{"compound": "cubic AlIrW6", "space_group": "No. 200", "method": "GGA-PBEsol", "computed band gap [eV]": 0.0}
{"compound": "Na2KAt3", "space_group": "P-3m1", "method": "GGA-PBEsol", "hole mass (harmonic mean over directions) [m_e]": 0.644, "shear modulus (Hill average) [GPa]": 6.89, "Young's modulus (Hill average) [GPa]": 17.78, "elastic constant C11 [GPa]": 22.15, "elastic constant C12 [GPa]": 8.49}
{"compound": "monoclinic Bi2AsP5S12", "space_group": "No. 6", "method": "rVV10", "remark": "doubtful: the cell and its end members may not have kept one structure", "energy of mixing from BiAs3S6 and BiP3S6 in the P21/m structure [meV/atom]": -0.551}
{"compound": "CaCdYZn", "space_group": "P4mm", "system": "on the lattice of CaMgYZn", "method": "DFT-LDA", "density of states within about 0.2 eV of the Fermi level [states/eV per atom]": 0.800, "mean Fermi velocity [10⁵ m/s]": 3.459}
{"compound": "monoclinic ZnMg3O4", "space_group": "No. 12", "system": "ε_biax = +1.6% in the (010) plane", "method": "r2SCAN meta-GGA", "energy relative to the unstrained cell [meV/atom]": 5.486, "mean in-plane stress, positive in tension [GPa]": 5.936}
{"compound": "orthorhombic Al2Ga3P3Sb2", "space_group": "No. 44", "system": "ε_biax = -3% in the (001) plane", "method": "r2SCAN meta-GGA", "longest distance from Sb to its first shell of neighbours [Å]": 2.622, "strain normal to the (001) plane [%]": 2.673}
{"compound": "CsAlSeS", "space_group": "Ama2", "method": "r2SCAN50", "computed band gap [eV]": 6.4}
{"compound": "hexagonal Zn4Cu2GeSi", "space_group": "No. 187", "method": "HSE06 hybrid DFT", "computed band gap [eV]": 0.0}
{"compound": "tetragonal strontium thioaluminate", "space_group": "No. 97", "method": "PBEsol+SOC", "bulk modulus [GPa]": 40}
{"compound": "trigonal Cu2CaAs2", "space_group": "No. 164", "method": "HSE06 hybrid DFT", "remark": "without LO-TO splitting", "top optical phonon [cm⁻¹]": 213}
{"compound": "tetragonal ZrKCs2OH5", "space_group": "No. 107", "system": "-0.5% strain applied along the [100] axis", "method": "r2SCAN meta-GGA", "energy relative to the unstrained cell [meV/atom]": 0.050, "uniaxial stress, positive in tension [GPa]": -0.159}
{"compound": "monoclinic MgPbSSe", "space_group": "No. 12", "method": "evGW0@r2SCAN", "computed smallest direct gap [eV]": 2.880}
{"compound": "gamma titanium aluminide", "system": "-1% strain applied along the [001] axis", "method": "r2SCAN+rVV10", "density of states within about 0.2 eV of the Fermi level [states/eV per atom]": 0.801, "mean Fermi velocity [10⁵ m/s]": 4.071, "energy relative to the unstrained cell [meV/atom]": 0.734, "uniaxial stress, positive in tension [GPa]": -1.372}
{"compound": "GdNi4In", "space_group": "F-43m", "method": "r2SCAN meta-GGA", "net moment [μB per atom]": 1.1, "lab value": "saturation moment per atom = 1.15 μB (powder, 2 K, SQUID magnetometry)"}
{"compound": "orthorhombic Pd2MgCa2", "space_group": "No. 71", "system": "ε_biax = +2.4% in the (001) plane", "method": "PET-OMAD-S (machine-learned potential)", "energy relative to the unstrained cell [meV/atom]": 9.098, "mean in-plane stress, positive in tension [GPa]": 2.680}
{"compound": "orthorhombic NiMn3Co4B4", "space_group": "No. 38", "method": "GGA-PBEsol", "volume [Å³ per atom]": 9}
{"compound": "orthorhombic CaBaSi4", "space_group": "No. 20", "method": "r2SCAN meta-GGA", "energy of formation [eV per atom]": -0.4}
{"compound": "tetragonal ZnMgSr2", "space_group": "No. 123", "method": "r2SCAN meta-GGA", "energy of formation [eV per atom]": -0.1}
{"compound": "tetragonal Ag4SSe", "space_group": "No. 99", "method": "MACE-MPA-0 (machine-learned potential)", "energy of formation [eV per atom]": -0.1}
{"compound": "monoclinic BiScO3", "space_group": "No. 9", "system": "ε_biax = +3% in the (001) plane", "method": "HSE06 hybrid DFT", "volume [Å³ per atom]": 14, "lab value": "unstrained BiScO3 (C2): volume = 13.73 Å³/atom (diffraction)"}
{"compound": "rhombohedral SrK2GeCl6", "space_group": "No. 146", "method": "MACE-MPA-0 (machine-learned potential)", "elastic constant C44 [GPa]": 11.35, "Poisson's ratio (Hill average)": 0.322, "longitudinal speed of sound in a polycrystal [km/s]": 3.834, "transverse speed of sound in a polycrystal [km/s]": 1.965, "elastic Debye temperature [K]": 206.7}
{"compound": "GaSi5", "space_group": "P-3m1", "method": "r2SCAN meta-GGA", "energy of formation [eV per atom]": 0.7}
{"compound": "monoclinic Cu2BeGeSe2S2", "space_group": "No. 5", "method": "B1WC", "volume [Å³ per atom]": 18}
{"compound": "TaWSi2C4", "space_group": "P3m1", "method": "PET-OMAD-S (machine-learned potential)", "remark": "without LO-TO splitting", "top optical phonon [cm⁻¹]": 782}